Simulation summary

1. PdFeNaF6 (No. 149): r²SCAN+U net moment 0.00 μB per atom
2. tricadmium diphosphide (No. 224): r²SCAN+rVV10 net moment 0.00 μB per atom
3. Mg3AsN (Imma): HSE06 theoretical band gap 2.28 eV
4. BaK4As2 (No. 115): PBE volume 35.9 Å³ per atom
5. Al3BC (P63/mmc): r²SCAN volume 12.1 Å³ per atom
6. Bi4NiCoO8 (Pba2): r²SCAN+U energy of formation -1.31 eV per atom
7. NiSr8N (No. 164): r²SCAN largest atomic moment 0.22 μB, magnetisation 0.00 T, size of the spin polarisation at Fermi level 4 %, lead of parallel spins over the best other order 170 meV per magnetic atom
8. K2PdCl4 (P4/mmm): GW (G0W0@HSE06) theoretical band gap 4.70 eV [measured: optical gap 1.83 eV (single crystal, 8 K, optical absorption)]